DFT results

1. monoclinic GeO4Si (P2_1/c): PET-MAD-S 1.6+D3(BJ) (machine-learned potential) cell volume per atom 8.5 Å³ per atom
2. 2H-WS2 (P63/mmc): DFT-LDA cell volume per atom 17.2 Å³ per atom [expt.: volume 17.68 Å³/atom (diffraction)]
3. monoclinic CdO3Zn2 (Cm): DFT-LDA cell volume per atom 12.8 Å³ per atom
4. rhombohedral Al2O6SrTi (R32): r²SCAN harmonic average of the effective mass of holes over crystal directions 1.329 m_e
5. wurtzite FLi (P6_3mc): GGA-PBE ΔH_f -2.96 eV/atom [expt.: FLi (Fm-3m): formation enthalpy -611.7 kJ/mol (298 K)]
6. trigonal FeI2 (P-3m1), uniaxially strained by -1% along [11-20]: r²SCAN+rVV10 lattice parameter a 3.998 Å, unit-cell edge length c 6.744 Å, density 5.541 g/cc, mean nearest-neighbour distance 2.807 Å, shortest center-to-vertex distance in the I coordination polyhedron 2.807 Å, longest I bond length in the first coordination shell 2.821 Å [expt.: unstrained FeI2 (CdI2 type, P-3m1): a = 4.048, c = 6.764 Å; unstrained FeI2 (P-3m1): density 5.3 g/cm³]
7. tetragonal AgGaTe2 (P-42_1m): LAK DOS within ~0.2 eV of E_F 0.235 states/eV per atom
8. WMoO6 (P4mm), +1% biaxial strain in the (001) plane: GGA-PBEsol (remark: doubtful: the gap is so narrow that the bands may be crossed or inverted) calculated E_g (direct) 0.116 eV